Computed values

When the C(N) defect in AlY2MgN (space group P4/mmm, no. 123) (on 1 of 8 sublattice sites) is calculated with DFT-LDA, the DOS within ~0.4 eV of EF is 0.347 states/eV per atom.
When a (1 0 0)-oriented CdMgTe2 surface (space group Pmn21, no. 31) (slab thickness = 11.4 Å) is calculated with optB88-vdW, the surface energy γ is 0.37 J/m^2.
We ran r²SCAN+D3(BJ)-ATM on a (1 1 0)-oriented BiCa2F surface (space group P21/c, no. 14) (slab thickness = 10.6 Å) and found that its calculated E_gap is 1.20 eV.
We ran DFT-LDA on the Si(Ga) defect (4-fold site) in Ga2Rh2Sr (space group Cmme, no. 67) (on 1 of 12 sublattice sites) and found that its DOS within ~0.4 eV of EF is 0.421 states/eV per atom.
We ran AM05 on the (110) surface of CuAu2Te4 (space group C2/m) (7.9 Å film) and found that its calculated E_gap is 0.00 eV.
We ran r2SCAN meta-GGA on the V(Co)^{0} defect in CoRh5Mg2B2 (space group P4/mbm, no. 127) (40-atom simulation cell, with respect to the elemental phases) and found that its formation energy E_f is 1.29 eV.
When the Hg(Ga) defect in SnGaMg5 (space group P4/mmm, no. 123) (on 1 of 8 sublattice sites) is calculated with DFT (PBEsol), the ΔE_sub is -0.36 eV.
We ran DFT (PBEsol) on a (0 1 0)-oriented In5TaTi6 surface (space group Cmmm, no. 65) (slab thickness = 6.6 Å) and found that its work function is 4.36 eV.
When the Ge(Ga) defect (next to 1 As and 3 P) in Ga3InP3As (space group Amm2, no. 38) (on 1 of 12 sublattice sites) is calculated with r2SCAN meta-GGA (remark: doubtful), the ΔE_sub is 1.73 eV.
When CuCo2VZr2 (space group C2/m, no. 12) is calculated with AM05, the calculated E_gap is 0.00 eV.
We ran SCAN+rVV10 on a (1 1 0)-oriented Mg3BN3 surface (space group P4/mmm, no. 123) (slab thickness = 6.5 Å) and found that its EA is 3.09 eV.
When the Ga(i)^{0} defect in GaIn5Se4S2 (space group P3m1, no. 156) (calculated in a cell of 36 atoms) is calculated with HSE06+D3(BJ), the calculated max. energy gap near EF is 1.237 eV and the calculated energy separation between the highest filled and lowest empty states is 0.000 eV.
When the Rh(Pt) defect (site 1 of 2) in Pt3TiTe8 (space group P-3m1, no. 164) (on 1 of 12 sublattice sites) is calculated with HSE06+D3(BJ), the ΔE_sub is -0.68 eV.
When the Cd(Au) defect in AuTa4SiC2 (space group P-6m2, no. 187) (on 1 of 4 sublattice sites) is calculated with vdW-DF-C09 (remark: doubtful: it includes the strain energy of another functional's geometry), the ΔE_sub is 0.49 eV.
We ran DFT (PBEsol) on the Cd(In) defect in In2PdRh (space group P4/mmm, no. 123) (on 1 of 16 sublattice sites) and found that its DOS within ~0.4 eV of EF is 0.416 states/eV per atom.
When Rb2NaNiF6 (space group Fm-3m) is calculated with DFT (PBEsol), the DOS within ~0.4 eV of EF is 0.278 states/eV per atom, the spin polarization near EF is 93.57 % and the maximum spin magnetic moment on a single atom is 0.795 Bohr magnetons.
When the (100) surface of Cs2MgBr4 (space group I4/mmm) (8.0 Å film) is calculated with r²SCAN+SOC (remark: doubtful: it includes the strain energy of another functional's geometry), the surface energy γ is 0.19 J/m^2.
When the Ca(Mg) defect in Al3NiMg2 (space group P63/mmc, no. 194) (Ca doping level: 25%) is calculated with HSE06 hybrid DFT, the DOS within ~0.4 eV of EF is 0.283 states/eV per atom.
We ran HSE06 hybrid DFT on SrPb2SnTe4 (space group P4/mmm) and found that its mean atomic volume is 34.8 Å³ per atom.
When Al3Cu8Ru (space group P3m1, no. 156) is calculated with DFT (PBEsol), the formation energy from the elements is -0.16 eV per atom.
We ran HSE06 hybrid DFT on the Co(Ni) defect in NiZr5Sb3 (space group P63/mcm, no. 193) (on 1 of 4 sublattice sites) and found that its ΔE_sub is 0.88 eV.
We ran rev-vdW-DF2 on a (1 0 0)-oriented In7Pd2Ca surface (space group I4/mmm, no. 139) (slab thickness = 9.2 Å) and found that its work function is 4.20 eV.
When Pd substituting for Cu (next to 6 Hf and 3 Zn) in HfCuZn (space group P31m) (1 in 9) is calculated with r²SCAN+SOC, the DOS within ~0.4 eV of EF is 0.553 states/eV per atom.
We ran DFT (PBEsol) on a (11-20)-oriented Ga2In2PSb3 surface (space group P3m1, no. 156) (slab thickness = 10.8 Å) and found that its surface energy γ is 0.42 J/m^2.
When the Sc(Ag) defect in AgBC4N4 (space group P-43m, no. 215) (on 1 of 4 sublattice sites) is calculated with PBEsol+SOC, the net spin magnetic moment per cell is 1.999 Bohr magnetons, the maximum spin magnetic moment on a single atom is 0.754 Bohr magnetons and the highest atom-resolved orbital moment mL in absolute value is 0.012 Bohr magnetons.
When Cl substituting for F (site 1 of 2) in AgTaF6 (space group P42/mcm) (1 in 24) is calculated with SevenNet-l3i5+D3(BJ) (machine-learned potential), the ΔE_sub is 2.03 eV.
When Ga substituting for Zn (site 2 of 2) in MgZn2O3 (space group P-3m1) (1 in 16) is calculated with HSE06 hybrid DFT, the calculated max. energy gap near EF is 2.919 eV and the calculated energy separation between the highest filled and lowest empty states is 0.000 eV. When MgZn2O3 (alloy, P63mc) is measured, the band gap is 3.99 eV (film, optical transmission).
We ran r2SCAN meta-GGA on a (1 1 0)-oriented inverse Heusler AlFeMn2 surface (slab thickness = 6.0 Å) and found that its DOS within ~0.2 eV of EF is 0.736 states/eV per atom, its spin polarization near EF is -34.45 % and its maximum spin magnetic moment on a single atom is 3.984 Bohr magnetons.
When a neutral Pd-on-Sn antisite in a sheet of Pd5SnTe2 (32-atom cell, from the pure elements) is calculated with PET-OMAD-S (machine-learned potential), the formation energy E_f is 2.35 eV.
We ran HSE06 hybrid DFT on AuPdTi2Zr2 (space group I-4m2, no. 119) and found that its DOS within ~0.4 eV of EF is 0.502 states/eV per atom and its mixing energy relative to Zr4PdAu and Ti4PdAu in the P4/mmm structure is 44.33 meV per atom.
When a (1 0 0)-oriented BiNi2LaSb surface (space group P4/nmm, no. 129) (slab thickness = 4.5 Å) is calculated with r2SCAN meta-GGA, the surface energy γ is 0.69 J/m^2.
When Sn2Fe5Mn (space group Amm2, no. 38) is calculated with OFR2, the DOS within ~0.4 eV of EF is 0.665 states/eV per atom, the spin polarization near EF is -3.34 % and the maximum spin magnetic moment on a single atom is 2.523 Bohr magnetons.